DFT-PBEsol predicts that hexagonal YAlO3 in P63/mmc (-2.4% uniaxial strain along [1-100]) has a hole effective mass (harmonic mean over directions) of 1.174 m₀, a ΔE vs. the undeformed cell of 3.890 meV per atom and a σ_uniaxial (tensile > 0) of -4.320 GPa. DFT-PBEsol predicts that AgRbO in I4/mmm, tetragonal (remark: doubtful) has a hole effective mass (harmonic mean over directions) of 3.619 m₀. DFT-PBEsol gives SnBaNCl in R3m, rhombohedral a hole effective mass (harmonic mean over directions) of 0.720 m₀. GLLB-SC gives Zn2Cd3MgS6 in P3m1, trigonal (biaxially strained by +2% in the (0001) plane) a hole effective mass (harmonic mean over directions) of 0.564 m₀. rev-vdW-DF2 gives chromium thiophosphate in C2/m, monoclinic (biaxially strained by -1.5% in the (001) plane) a hole effective mass (harmonic mean over directions) of 1.104 m₀, a maximum local spin moment of 2.753 μB, a ΔE vs. the undeformed cell of 3.694 meV per atom and an average in-plane stress (tensile positive) of -1.917 GPa. In the lab, CrPS4 (C2/m) shows an ordered moment of 2.8 μB (for Cr, give or take 0.1, at 3 K, by neutron diffraction, on a powder). DFT (LDA) gives selenium in P3_121, trigonal a hole effective mass (harmonic mean over directions) of 0.225 m₀. Experiment gives it a hole mass of 1.4 m_e (trigonal, density-of-states). PBE+D3 gives a sheet of Sn3S4Se2 (-0.75% uniaxial strain in its plane, at right angles to a shortest lattice vector) a hole effective mass (harmonic mean over directions) of 0.410 m₀. DFT-PBE predicts that ScBaLiTeO6 in F-43m, cubic has a hole effective mass (harmonic mean over directions) of 0.957 m₀. PW91 predicts that defect chalcopyrite CdGa2Te4 in I-4 (+2% biaxial strain in the (100) plane) has a hole effective mass (harmonic mean over directions) of 0.204 m₀. TPSS predicts that yttria in P-42_1c, tetragonal (+2.4% (110) biaxial strain, out-of-plane dimension fixed) (remark: doubtful) has a hole effective mass (harmonic mean over directions) of 3.486 m₀. DFT-PBEsol predicts that a two-dimensional structure of Bi4S3Te3 (ΔL/L0 = +3% along the in-plane direction orthogonal to a shortest lattice vector, other dimensions clamped) has a hole effective mass (harmonic mean over directions) of 0.560 m₀, a ΔE vs. the undeformed cell of 4.355 meV per atom and a 2D uniaxial stress σ (positive in tension) of 1.684 N/m. WC gives wurtzite BP in P63mc a hole effective mass (harmonic mean over directions) of 0.364 m₀. DFT-PBE predicts that NbBiPb2O6 in Amm2, orthorhombic (remark: doubtful) has a hole effective mass (harmonic mean over directions) of 0.910 m₀. rev-vdW-DF2 predicts that GeSn2S3Se3 in Cm, monoclinic (using the ZrSn2S3Se3 cell parameters) has a hole effective mass (harmonic mean over directions) of 1.200 m₀. DFT-PBEsol predicts that HfSi3O8 in Cmmm, orthorhombic has a hole effective mass (harmonic mean over directions) of 1.642 m₀. GFN1-xTB (tight binding) predicts that Mo3WS8 in Imm2 (+1% biaxial strain in the (010) plane) (remark: doubtful: it relaxed to a cell whose proportions differ from the given one's by over 8%) has a hole effective mass (harmonic mean over directions) of 0.898 m₀, a ΔE vs. the undeformed cell of 2.161 meV per atom and an average in-plane stress (tensile positive) of 1.940 GPa. DFT-PBEsol gives ZnSnO3 in R32 a hole effective mass (harmonic mean over directions) of 1.601 m₀. SCAN predicts that Zr2LaKO6 in Amm2, orthorhombic has a hole effective mass (harmonic mean over directions) of 1.423 m₀. DFT-PBE gives Zr3HfO8 in I-42m, tetragonal (under 6 GPa) (remark: doubtful) a hole effective mass (harmonic mean over directions) of 1.160 m₀. DFT-PBEsol predicts that Zn3CdS4 in P3m1, trigonal (biaxially strained by -1.5% in the (0001) plane) has a hole effective mass (harmonic mean over directions) of 0.553 m₀, a ΔE vs. the undeformed cell of 4.328 meV per atom and an average in-plane stress (tensile positive) of -2.082 GPa. DFT-r2SCAN predicts that AlGaN2 in R3m, rhombohedral (biaxially strained by +3% in the (0001) plane) has a hole effective mass (harmonic mean over directions) of 0.605 m₀, a ΔE vs. the undeformed cell of 28.08 meV per atom and an average in-plane stress (tensile positive) of 13.21 GPa. DFT-r2SCAN gives B5Sb3As2 in Imm2, orthorhombic a hole effective mass (harmonic mean over directions) of 0.218 m₀. PW91 gives GaAlB2N4 in Amm2, orthorhombic a hole effective mass (harmonic mean over directions) of 0.641 m₀. DFT-PBE predicts that M'-LuTaO4 in P2/c (+3% biaxial strain in the (001) plane) has a hole effective mass (harmonic mean over directions) of 2.197 m₀. DFT-PBE predicts that InScY6N8 in C2/m, monoclinic has a hole effective mass (harmonic mean over directions) of 0.505 m₀. DFT (LDA) predicts that SnGeSe2 in Pmc2_1, orthorhombic (biaxially strained by +1% in the (001) plane) has a hole effective mass (harmonic mean over directions) of 0.361 m₀, a ΔE vs. the undeformed cell of 1.360 meV per atom and an average in-plane stress (tensile positive) of 0.898 GPa. rVV10 predicts that Mo4SeTe7 in Pm, monoclinic has a hole effective mass (harmonic mean over directions) of 1.758 m₀. DFT-PBE gives cadmium zirconate in R3c, rhombohedral (uniaxial ε_[1-100] = +3%, ε⊥ = 0) a hole effective mass (harmonic mean over directions) of 2.434 m₀. DFT-PBEsol predicts that ZrLa2BaO6 in P2_1/c, monoclinic (uniaxial strain ε = -1% along [010]) (remark: doubtful) has a hole effective mass (harmonic mean over directions) of 3.063 m₀. DFT-PBEsol predicts that ScBiAu2O4 in P-3m1, trigonal (using the Au2BiGaO4 cell parameters) has a hole effective mass (harmonic mean over directions) of 0.347 m₀. DFT-r2SCAN predicts that TiSi3O8 in P3m1, trigonal has a hole effective mass (harmonic mean over directions) of 1.483 m₀. DFT-r2SCAN predicts that Sn3HfO8 in I-42m, tetragonal (under 5 GPa) has a hole effective mass (harmonic mean over directions) of 1.542 m₀.